First-principles data

PET-OMat-S+D3(BJ) (machine-learned potential) predicts that LaLuTa2O8 (space group C2) (+2% biaxial strain in the (001) plane, other dimensions held) has an E(ε) − E(0) of 9.633 meV atom⁻¹ and a mean in-plane stress σ∥ (positive = tensile) of 5.624 GPa. PBEsol gives an isolated sheet of PbBi2Te4 a lattice parameter a of 4.391 Å, an average nearest-neighbor distance of 3.105 Å and a thickness between the outermost atoms of 11.25 Å. PBEsol predicts that YSc2F9 (space group Cmmm) (remark: doubtful) has a direction-averaged hole mass mh (harmonic mean) of 5.933 m_0. RPBE gives KBSe2 (space group Cm) (at 5 GPa) a calculated band gap of 0.00 eV. PBE gives simple cubic elemental bismuth a lattice parameter a of 3.274 Å, a density of 9.886 g/cm^3, an average nearest-neighbor distance of 3.274 Å and a shortest distance between bismuth and a neighbouring atom of 3.274 Å. When Bi (rhombohedral, R-3m) is measured, the density is 9.807 g/cm³ (299 K). TPSS gives KIn2CSb (space group P4mm) a volume of 28.7 Å3/atom. PBE predicts that eta-Nb3Cr3C has a max. atomic spin moment ms of 0.000 μ_B. PBE+U predicts that CaMnCo4O8 (space group F-43m) has a max. atomic spin moment ms of 4.520 μ_B. PBE predicts that InGa2Al3N6 (space group P3m1) has a lattice parameter a of 3.225 Å, a cell length c of 15.80 Å, a density of 4.891 g/cm^3 and an average nearest-neighbor distance of 1.939 Å. vdW-DF-C09 gives TiTaCo8Cu2 (space group R3m) (-2% uniaxial strain along [0001]) (remark: doubtful) a magnetization M of 0.46 Bohr magnetons per atom. PBE predicts that fcc iridium has a volume of 14.4 Å3/atom. Experimentally, Ir (Fm-3m) has a volume of 14.15 Å³/atom (diffraction). MACE-MPA-0 (machine-learned potential) predicts that NiPbS2 (space group P-3m1) (remark: doubtful: it relaxed to a cell whose proportions differ from the given one's by over 8%) has a formation energy from the elements of -0.25 eV per atom. MACE-MPA-0 (machine-learned potential) predicts that lithium selenoindate (space group P3m1) has a volume of 27.2 Å3/atom. revPBE predicts that BaMnPSb (space group I4/mmm) has a magnetization M of 0.00 Bohr magnetons per atom. PBEsol predicts that MgCdHgTe3 (space group P3m1) has a C13 of 26.88 GPa, a C33 of 62.83 GPa, a C44 of 11.16 GPa, an isotropic Poisson ratio (VRH) of 0.351, a polycrystalline longitudinal sound velocity of 3.130 km s⁻¹ and a polycrystalline shear wave velocity of 1.499 km s⁻¹. HSE06 gives antimony(III) iodide (space group P-31m) a calculated direct band gap of 2.286 eV. Experiment gives SbI3 (R-3) a band gap of 2.2 eV.